Calculated properties

CuLuNI in P3m1
functional: hybrid DFT (HSE06)
calculated band-gap energy: 2.32 eV

ordered W₀.₅Mo₀.₅O₃, 2D form, +1% uniaxial strain along a shortest lattice vector
functional: revTPSS
calculated band-gap energy: 1.23 eV

Au₃Ni₅ in I4/mmm, -1% biaxial strain in the (110) plane
functional: DFT (LDA)
calculated band-gap energy: 0.00 eV

barium sulfide (BaS) in P6₃/mmc, +0.8% uniaxial strain along [1-100]
functional: HSE06@PBE
calculated band-gap energy: 3.29 eV
experimental value: unstrained BaS (Fm-3m): band gap = 3.81 eV (an indirect gap, at an unstated temperature)

Al₃PAsSb in P3m1, +2% uniaxial strain along [11-20], other dimensions held
functional: GW (G0W0 from PBE)
calculated band-gap energy: 0.99 eV

SrLi₄Se₂I₂ in P4/mmm
functional: GW (G0W0 from PBE)
calculated band-gap energy: 3.86 eV

LiAu2H6 in P321
functional: RPBE+D3
calculated band-gap energy: 0.00 eV

ScTaO4 in Pc
functional: hybrid DFT (HSE06)
calculated band-gap energy: 4.65 eV

Zr2Ir in I4/mcm, +0.5% biaxial strain in the (001) plane
functional: DFT (LDA)
calculated band-gap energy: 0.00 eV
experimental value: unstrained Zr2Ir (I4/mcm): band gap = 0 eV (a metal, no gap)

ordered GaP₀.₅As₀.₅ in R3m, R3m order with 25% unlike pairs
functional: PBEsol+D3(BJ)
calculated band-gap energy: 0.64 eV
experimental value: GaP0.5As0.5 (alloy, F-43m): band gap = 2.0 eV (300 K)

In2GaPAs2 in Imm2
functional: DFT (r2SCAN)
calculated band-gap energy: 0.25 eV

LiBiO2 in P63/mmc
functional: WC
calculated band-gap energy: 0.56 eV